formula  symmetry  system  experimental value  method  calculated band gap [eV]
HfTi3N4  Pm-3m  -  -  WC  0.0
SnPbSi14  P-42m  -  -  PBE  0.0
HfTi3O8  Cmmm  -  -  TPSS  1.4
YGe2SbTe5  P3m1  -1.5% biaxial strain in the (0001) plane  -  HSE06@PBE  0.8
HfZrO4  Pc  -1.5% biaxial strain in the (001) plane  -  HSE06@PBE  6.0
Mg2AsBr  R3m  at 4 GPa  -  PBE  0.2
Ga2SeS  P-3m1  -  -  HSE06@PBE  2.0
Li2CoGeO4  P2/m  +2% uniaxial strain along [010], other dimensions held  -  PBE  0.2
silver selenide (Ag2Se)  Cmce  -  Ag2Se (β, orthorhombic, P212121): band gap 0.15 eV (bulk)  PBEsol  0.0
InGaN2  P3m1  +3.6% shear strain between [0001] and [1-100]  In0.5Ga0.5N (alloy, wurtzite, P63mc): band gap 1.75 eV (film, 295 K, optical absorption)  HSE06@PBE  1.3
Mg4HfSiO8  C2/m  -  -  HSE06@PBE  5.2
PbSi  I-4m2  -  -  PBE  0.0
Al2PdAu  Fm-3m  -  -  LDA  0.0
TaW3S2Se6  Pm  -  -  LDA  0.0
PtInAl  F-43m  -  -  LDA  0.0
PbGe3SSe3  Pm  -  -  PBEsol  0.6